Computed values

| Crystal | Symmetry | Case | Method | Remark | Result | lab value |
|---|---|---|---|---|---|---|
| tetragonal K2PdCl4 (potassium palladium(II) chloride) | P4/mmm | - | r2SCAN | - | cell length a 7.062 Å; unit-cell edge length c 4.080 Å; calculated density 2.664 g/cm^3; mean nearest-neighbor separation 2.578 Å; shortest Pd–neighbor distance in the first coordination shell 2.317 Å; longest Pd–neighbour distance in the first coordination sphere 2.317 Å | a = 7.04, c = 4.1 Å (tetragonal), density = 2.67 g/cm³ (298 K) |
| tetragonal CrN (chromium mononitride) | I4/mmm | -1.6% [110] uniaxial strain | revPBE | - | magnetic moment per atom 0.00 μB/atom | - |
| ZnSiO3 | R32 | +1.2% uniaxial strain along [0001] | PBE | doubtful | directionally averaged hole effective mass (harmonic mean) 1.329 m_e | - |
| rhombohedral HfSe4Zr | R-3m | under biaxial strain of -3% in the (0001) plane | PBE | - | electronic density of states near the Fermi level (within about 0.2 eV) 0.429 states/eV per atom | - |
| α-cristobalite silicon dioxide | - | - | PBEsol | doubtful | unit-cell edge length c 6.976 Å | a = 4.957, c = 6.89 Å (10 K, diffraction) |
| CoAgSi2 | Pmn21 | - | PBE | - | calculated density 6.077 g/cm^3; mean nearest-neighbor separation 2.353 Å; cell length a 2.866 Å; b-axis length 6.500 Å; unit-cell edge length c 6.542 Å; average distance from the Si site to its first coordination shell 2.270 Å | - |
| orthorhombic AsGaInSb | Pmm2 | - | PBE | - | volume per atom 29.8 Å3/atom | - |
| monoclinic Ag5In3O4 | P2 | - | r2SCAN | - | volume per atom 18.9 Å3/atom | - |
| tetragonal HfO4Sn | P-42_1m | +3% [110] uniaxial strain | r2SCAN | - | cell length a 4.871 Å; unit-cell edge length c 6.359 Å; calculated density 7.954 g/cm^3; mean nearest-neighbor separation 2.077 Å; shortest O–neighbor distance in the first coordination shell 2.066 Å; longest O–neighbour distance in the first coordination sphere 2.126 Å | - |
| monoclinic Ga4Se3Te | P2/m | under biaxial strain of +3% in the (001) plane | PBE+D3 | doubtful: the gap is so narrow that the bands may be crossed or inverted | calculated min. direct gap 0.142 eV | - |
| rhombohedral N6Nb5Ta | R32 | at 3 gigapascals | BLYP | - | electronic density of states near the Fermi level (within about 0.4 eV) 0.126 states/eV per atom | - |
| GaAl3N4 | Cm | -1% biaxial strain in the (001) plane | PBEsol | - | volume per atom 10.6 Å3/atom | - |
| Cd3Zn2S4Se | R3m | - | Stillinger-Weber (force field) | - | C44 33.57 GPa; Poisson's ratio νH in the Hill approximation 0.277; polycrystalline longitudinal elastic wave velocity vl 5.022 km s⁻¹; speed of sound (shear waves, polycrystal) 2.789 km s⁻¹; Debye temperature from elastic constants 324.1 K | - |
| hexagonal CInScTa | P6_3mc | - | PET-OMAD-S (machine-learned potential) | without LO-TO splitting | highest optical phonon frequency at Γ 605 1/cm | - |
| tetragonal AlIn3P4 | P-4m2 | - | PBEsol | - | volume per atom 24.0 Å3/atom | - |
| trigonal Hg2SeTe | P3m1 | +2% [11-20] uniaxial strain | PBEsol | - | energy relative to the unstrained structure 1.350 meV/atom; uniaxial stress (+ tensile, − compressive) 0.693 GPa | - |
| rhombohedral GeRu4Si3 | R3 | under biaxial strain of +1% in the (0001) plane | PBEsol | - | cell length a 6.723 Å; unit-cell edge length c 8.198 Å; calculated density 8.710 g/cm^3; mean nearest-neighbor separation 2.402 Å; shortest Si–neighbor distance in the first coordination shell 2.399 Å; longest Si–neighbour distance in the first coordination sphere 2.972 Å | - |
| monoclinic Mo2Se7TeW2 | Cm | under biaxial strain of +1.5% in the (100) plane | rVV10 | - | volume per atom 22.5 Å3/atom | - |
| Sn2Cd2SeTe3 | Pmm2 | - | rev-vdW-DF2 | - | electronic density of states near the Fermi level (within about 0.2 eV) 0.217 states/eV per atom | - |
| orthorhombic Fe2MnPd3 | Pmmm | keeping the MnFe2Ni3 lattice | PBE | - | electronic density of states near the Fermi level (within about 0.2 eV) 1.005 states/eV per atom; spin polarisation of the electronic states near the Fermi level 22.64 %; maximum atom-resolved spin moment 2.391 μ_B | - |
| orthorhombic CrF5Ga | Immm | - | PBEsol | - | longest Ga–neighbour distance in the first coordination sphere 1.905 Å | - |
| spinel Mn ferrite | - | - | PBE+U | - | maximum atom-resolved spin moment 4.480 μ_B | ordered moment = 4.6 μB (spinel, powder, for Mn, 4.2 K, mean over tetrahedral A site, about 81% Mn, rest Fe, neutron diffraction) |
| cubic AuFeV6 | Pm-3 | +2.4% shear deformation between [110] and [001] | MACE-MPA-0 (machine-learned potential) | - | energy relative to the unstrained structure 1.372 meV/atom; stress in shear 1.368 GPa | - |
| tetragonal CNNbTa | P4/mmm | +4.5% [001] uniaxial strain | PET-OMAD-S (machine-learned potential) | - | energy relative to the unstrained structure 31.68 meV/atom; uniaxial stress (+ tensile, − compressive) 19.18 GPa | - |
| rhombohedral CuSbSe2 (copper antimony diselenide) | R3m | at 0.5 gigapascals | PBE | - | cell length a 4.144 Å; unit-cell edge length c 21.39 Å; calculated density 5.377 g/cm^3; mean nearest-neighbor separation 2.525 Å; shortest Cu–neighbor distance in the first coordination shell 2.409 Å; longest Cu–neighbour distance in the first coordination sphere 2.512 Å | - |
| HfTiN2 | P4/mmm | on the lattice of HfZrN2 | MACE-MPA-0 (machine-learned potential) | - | lowest optical-branch frequency at the BZ center (negative for an imaginary mode) 113.5 1/cm | - |
| tetragonal AgOSeY | I4_1md | - | SevenNet-0 (machine-learned potential) | - | ΔHf -1.50 eV/atom | - |
| Ruddlesden-Popper strontium orthotitanate | - | - | GW (G₀W₀@PBEsol) | - | calculated VBM–CBM gap 3.97 eV | band gap = 3.52 eV (powder, 295 K, diffuse reflectance) |
| Sc3AlN4 | P4/mmm | +2.4% uniaxial strain along [110], other dimensions held | r2SCAN | - | calculated min. direct gap 0.478 eV | - |
| tetragonal C2In2Ti3Zr3 | P-4m2 | - | PBEsol | - | volume per atom 16.8 Å3/atom | - |
| rhombohedral CaZrO3 (calcium zirconium oxide) | R-3 | - | rigid-ion Morse (force field) | - | lowest optical-branch frequency at the BZ center (negative for an imaginary mode) 212.7 1/cm | - |
| CuPt-ordered AlAs2Ga | - | - | PBE+D2 | - | calculated VBM–CBM gap 0.87 eV | - |